Simulation summary

## β-FeSi₂
OFR2 results
unit-cell parameter a: 9.818 Å
lattice parameter b: 7.707 Å
c: 7.757 Å
experiment: a = 9.877, b = 7.814, c = 7.83 Å (beta, orthorhombic, Cmce setting, powder XRD, on the paper's own axes)

## rutile MnF₂
RPBE results
remark: without LO-TO splitting
top zone-centre optical mode: 418 cm^-1
experiment: highest zone-centre phonon = 476 cm⁻¹ (polarized Raman scattering at room temperature)

## Cu4O3 (space group I41/amd)
LDA results
net magnetic moment μ: 0.10 μ_B/atom

## rhombohedral B₆O (space group R3̄m, No. 166)
RPBE results
C33: 446 GPa
C44: 176 GPa
C66: 225 GPa

## wolframite-type NiWO₄, geometry optimized at the r²SCAN+U level
r²SCAN with its own U and V results
spin contribution to the Ni magnetic moment: 1.77 Bohr magnetons
experiment: ordered moment = 2.25 μB (for Ni, by neutron diffraction, on a single crystal)

## alpha-GaTe
AM05 results
remark: it relaxed far from the starting structure
theoretical energy gap: 1.53 eV
experiment: band gap = 1.8 eV (layered, 0 K)

## hexagonal Be (space group P6₃/mmc, No. 194)
r²SCAN0 results
C33: 420 GPa
C44: 184 GPa
C66: 138 GPa
experiment: C33 = 336 GPa (hexagonal, single crystal, 298 K, adiabatic), C44 = 162.5 GPa (single crystal, 298 K, adiabatic), C66 = 132.8 GPa (hexagonal, single crystal, 298 K)

## rhombohedral Bi₂MnTe₄ (space group R3̄m, No. 166)
rev-vdW-DF2 results
formation energy: -0.17 eV per atom

## β-K3AlF6 (space group I4/m)
BLYP results
average volume per atom: 16.4 Å³/atom

## FeSi-type OsSi (space group P2₁3, No. 198)
r²SCAN, corrected for spin-orbit coupling results
formation energy: -0.34 eV per atom
experiment: formation enthalpy = -0.338 eV/atom (298 K)

## scheelite LiYF₄
r²SCAN+D4 results
highest phonon frequency as q → 0 including the nonanalytic term: 592 cm^-1

## La2S3 (space group Pnma)
r²SCAN+D3 results
average volume per atom: 24.9 Å³/atom
experiment: volume = 25.78 Å³/atom (diffraction)

## cubic SiP₂O₇ (space group Pa3̄, No. 205)
r²SCAN0 results
remark: without LO-TO splitting
top zone-centre optical mode: 1408 cm^-1
experiment: highest zone-centre phonon = 1234 cm⁻¹ (cubic, polycrystal, Ag mode, Raman spectroscopy)

## tetragonal ZrSiS (space group P4/nmm, No. 129)
r²SCAN-L results
formation energy: -1.29 eV per atom

## bcc W
PBE0 results
C33: 597 GPa
C44: 182 GPa
C66: 182 GPa
experiment: C44 = 160.6 GPa (bcc, 298 K)

## K2Cd(CN)4 (space group Fd-3m)
r2SCAN results
formation energy: -0.12 eV per atom

## monoclinic Ca₂Ta₂O₇ (space group C2, No. 5)
LDA results
average volume per atom: 12.4 Å³/atom
experiment: Ca2Ta2O7 (Fd-3m): volume = 12.67 Å³/atom (diffraction)

## spherocobaltite (CoCO₃)
r²SCAN0 results
remark: in its own antiferromagnetic order
net magnetic moment μ: 0.00 μ_B/atom

## KH3Se2O6 (space group Pbcn)
r2SCAN results
unit-cell parameter a: 16.124 Å
lattice parameter b: 6.234 Å
c: 6.336 Å

## CdIn2S4 (space group Fd-3m)
PBE0 results
average volume per atom: 23.1 Å³/atom
experiment: volume = 22.48 Å³/atom (diffraction)

## monazite NdPO₄
vdW-DF2 results
formation energy: -3.15 eV per atom
experiment: formation enthalpy = -1965 kJ/mol (monazite, powder, 298.15 K, high temperature drop solution calorimetry)

## monoclinic AlI₃ (space group P2₁/c, No. 14), based on the r²SCAN-rVV10 crystal structure
RPA results
atomisation energy per atom: 2.52 eV per atom
experiment: cohesive energy = 209 kcal/mol (298 K)

## orthorhombic Na₂SiO₃ (space group Cmc2₁, No. 36), with r2SCAN cell and atomic positions
AFQMC results
atomisation energy per atom: 5.13 eV per atom

## natalyite (NaVSi₂O₆)
r²SCAN+D3 results
unit-cell parameter a: 9.617 Å
lattice parameter b: 8.666 Å
c: 5.271 Å
∠(a, c): 106.43 °
experiment: a = 9.634, b = 8.741, c = 5.296 Å (on the paper's own axes)